First-principles data

- PbCdSSe (#160), (0001) biaxial strain, ε = +1.5%: r2SCAN+rVV10 unit-cell parameter a 4.078 Å, unit-cell parameter c 20.76 Å, density 7.176 g cm⁻³, mean nearest-neighbour distance 2.836 Å, minimum distance from Pb to its nearest neighbors 3.027 Å, maximum first-shell bond length around lead 3.070 Å
- PbZrO3 (Pnma), +1% uniaxial strain along [010]: PBEsol unit-cell parameter a 5.818 Å, b 8.307 Å, unit-cell parameter c 5.787 Å, density 8.228 g cm⁻³, mean nearest-neighbour distance 2.186 Å, minimum distance from Zr to its nearest neighbors 2.097 Å; vs lab value: unstrained PbZrO3 (Pbam): density = 8.3 g/cm³
- CoIr2Si6 (#164): PBE unit-cell parameter a 3.960 Å, unit-cell parameter c 9.790 Å, density 7.644 g cm⁻³, mean nearest-neighbour distance 2.388 Å, minimum distance from Si to its nearest neighbors 2.293 Å, maximum first-shell bond length around silicon 2.917 Å
- GaAlP2 (Cm), -1.2% uniaxial strain along [010]: r2SCAN unit-cell parameter a 14.36 Å, b 3.807 Å, unit-cell parameter c 9.228 Å, density 3.255 g cm⁻³, mean nearest-neighbour distance 2.353 Å, minimum distance from Al to its nearest neighbors 2.352 Å
- PbTiS3 (Pm-3m), at 3 GPa: r2SCAN unit-cell parameter a 4.707 Å, density 5.592 g cm⁻³, mean nearest-neighbour distance 2.549 Å, minimum distance from Pb to its nearest neighbors 3.328 Å, maximum first-shell bond length around lead 3.328 Å, ΔV/V0 -3.268 %; vs lab value: PbTiS3 (tetragonal) at ambient pressure: density = 5.74 g/cm³ (calculated from X-ray cell)
- GeSiO4 (I-4): PBEsol unit-cell parameter a 4.974 Å, unit-cell parameter c 7.457 Å, density 2.966 g cm⁻³, minimum distance from Si to its nearest neighbors 1.641 Å, maximum first-shell bond length around silicon 1.641 Å
- HfTa2C3 (#12), ε_[010] = +3%, uniaxial: PBE unit-cell parameter a 5.509 Å, b 9.887 Å, unit-cell parameter c 5.521 Å, density 13.53 g cm⁻³, mean nearest-neighbour distance 2.246 Å, minimum distance from Hf to its nearest neighbors 2.278 Å
- Ti2SiGe (Pmmm), +0.5% biaxial strain in the (001) plane: PBE unit-cell parameter a 3.680 Å, b 3.802 Å, unit-cell parameter c 4.429 Å, density 5.264 g cm⁻³, mean nearest-neighbour distance 2.646 Å, minimum distance from Ge to its nearest neighbors 2.646 Å
- GaAlN2 (P3m1), -0.75% uniaxial strain along [0001]: PBE unit-cell parameter a 3.178 Å, unit-cell parameter c 5.108 Å, density 4.636 g cm⁻³, mean nearest-neighbour distance 1.919 Å, minimum distance from N to its nearest neighbors 1.903 Å, maximum first-shell bond length around nitrogen 1.978 Å
- Cs2PbO3 (Cmc21): PBEsol unit-cell parameter a 11.32 Å, b 7.720 Å, unit-cell parameter c 6.088 Å, density 6.505 g cm⁻³, mean nearest-neighbour distance 2.389 Å, minimum distance from Cs to its nearest neighbors 2.929 Å; vs lab value: a = 11.32, b = 7.84, c = 6.05 Å (on the paper's own axes)
- CsEuI3 (#194): PBE+U unit-cell parameter a 8.719 Å, unit-cell parameter c 8.060 Å
- CdZn4Se5 (#119): PBE unit-cell parameter a 4.112 Å, unit-cell parameter c 29.29 Å, density 5.157 g cm⁻³, mean nearest-neighbour distance 2.508 Å, minimum distance from Cd to its nearest neighbors 2.659 Å, maximum first-shell bond length around cadmium 2.659 Å
- Ca3Zn6As3BiP2 (#157), ε_[11-20] = +1.6%, uniaxial: PBE unit-cell parameter a 7.305 Å, unit-cell parameter c 7.061 Å, density 5.082 g cm⁻³, mean nearest-neighbour distance 2.606 Å, minimum distance from Zn to its nearest neighbors 2.445 Å, maximum first-shell bond length around zinc 2.960 Å
- Sc2InAlN4 (R-3m): PBEsol unit-cell parameter a 3.145 Å, unit-cell parameter c 30.36 Å, density 5.512 g cm⁻³, mean nearest-neighbour distance 2.190 Å, minimum distance from N to its nearest neighbors 2.135 Å, maximum first-shell bond length around nitrogen 2.286 Å
- Hf3ZrO8 (#111), (001) biaxial strain, ε = +2%: PBEsol unit-cell parameter a 5.137 Å, unit-cell parameter c 5.103 Å, density 9.308 g cm⁻³, mean nearest-neighbour distance 2.074 Å, maximum first-shell bond length around hafnium 2.079 Å, out-of-plane strain ε⊥ for the (001) orientation -0.765 %
- Cs2AgInCl6 double perovskite (Fm-3m): PBEsol unit-cell parameter a 10.38 Å, density 4.163 g cm⁻³, mean nearest-neighbour distance 2.772 Å, minimum distance from Ag to its nearest neighbors 2.658 Å, maximum first-shell bond length around silver 2.658 Å; vs lab value: a = 10.481 Å (cubic double perovskite (elpasolite), powder XRD)